Computed values

We ran r²SCAN on CsSe3Sn (space group P-1) and found that its ΔE_f is -0.82 eV/atom.
We ran r²SCAN on Ni3Ti2Zn (space group P-3m1) and found that its ΔE_f is -0.39 eV/atom.
We ran r²SCAN on BeGeN2 (space group Pna21) and found that its ΔE_f is -0.76 eV/atom.
When Ag3S4Ta (space group P-43m) is calculated with r²SCAN+rVV10, the ΔE_f is -0.52 eV/atom.
We ran r²SCAN on AlCuPu (space group Imma) and found that its ΔE_f is -0.31 eV/atom.
We ran HSE on CaCd7Cu16S32Si8 (space group Cm) and found that its ΔE_f is -0.70 eV/atom.
We ran B3LYP on ordered Hg0.0625Zn0.9375O (space group Cm) and found that its ΔE_f is -1.56 eV/atom.
When Al16N8SiTa24 (space group R3) (NSP calculation) is calculated with r²SCAN, the ΔE_f is -0.61 eV/atom.
When Hg3Ho (space group P63/mmc) is calculated with r²SCAN, the ΔE_f is -0.41 eV/atom.
When BCr4O32P8Sn3 (space group Cm) is calculated with r²SCAN+U, the ΔE_f is -2.25 eV/atom.
We ran r²SCAN on AuBa2Pt (space group Amm2) and found that its ΔE_f is -0.83 eV/atom.
We ran r²SCAN+rVV10 on CaIn2Se4 (space group Fddd) and found that its ΔE_f is -1.13 eV/atom.
We ran r²SCAN on GaZnZr6 (space group P4/mmm) and found that its ΔE_f is -0.24 eV/atom.
When NiZn5 (space group P-62m) is calculated with r²SCAN, the ΔE_f is -0.11 eV/atom.
When GaMgPd (space group Pnma) is calculated with r²SCAN, the ΔE_f is -0.59 eV/atom.
We ran r²SCAN on L12 Al3Y and found that its ΔE_f is -0.44 eV/atom. When Al3Y (P63/mmc) is measured, the formation enthalpy is -186 kJ/mol (give or take 0.019, at 298 K, by high-temperature Calvet calorimetry).
We ran r²SCAN on Al3SiY2 (space group Pmm2) and found that its ΔE_f is -0.58 eV/atom.
We ran r²SCAN on Sr3IrZn3 (space group Imm2) and found that its ΔE_f is -0.29 eV/atom.
When Si2ON2 (space group Cmc21) is calculated with HSE, the ΔE_f is -1.74 eV/atom. In experiments on it, the formation enthalpy is -888 kJ/mol (powder, 298.15 K, Knudsen-cell mass spectrometry).
When Ga2NTa3 (space group P4132) is calculated with r²SCAN, the ΔE_f is -0.62 eV/atom.
When B24Mo40P (space group P422) (NSP calculation) is calculated with r²SCAN, the ΔE_f is -0.34 eV/atom.
We ran r²SCAN+U on olivine MnO4P and found that its ΔE_f is -2.32 eV/atom.
We ran r²SCAN on O2Sr (space group C2/c) and found that its ΔE_f is -2.10 eV/atom. When O2Sr (I4/mmm) is measured, the formation enthalpy is -641.42 kJ/mol (298 K).
When Sc5SiTe5 (space group C2/m) is calculated with r²SCAN+rVV10, the ΔE_f is -1.31 eV/atom.
We ran r²SCAN on IrN48W23 (space group C222) and found that its ΔE_f is -0.22 eV/atom.
We ran r²SCAN on ErTl2 (space group Cmmm) and found that its ΔE_f is -0.33 eV/atom.
We ran r²SCAN+U on columbite MnNb2O6 and found that its ΔE_f is -2.86 eV/atom.
We ran r²SCAN+rVV10 on Al2Te4O11 (space group P21/c) and found that its ΔE_f is -1.78 eV/atom.
We ran r²SCAN on Ca6Cu2Sn7 (space group C2/m) and found that its ΔE_f is -0.62 eV/atom.
When Tb5Zn4In (space group P4/mmm) is calculated with r²SCAN, the ΔE_f is -0.44 eV/atom.
We ran r²SCAN+rVV10 on CsNdS2 (space group P63/mmc) and found that its ΔE_f is -2.14 eV/atom.
We ran r²SCAN on Co4GaMn3 (space group I4/mmm) and found that its ΔE_f is -0.16 eV/atom.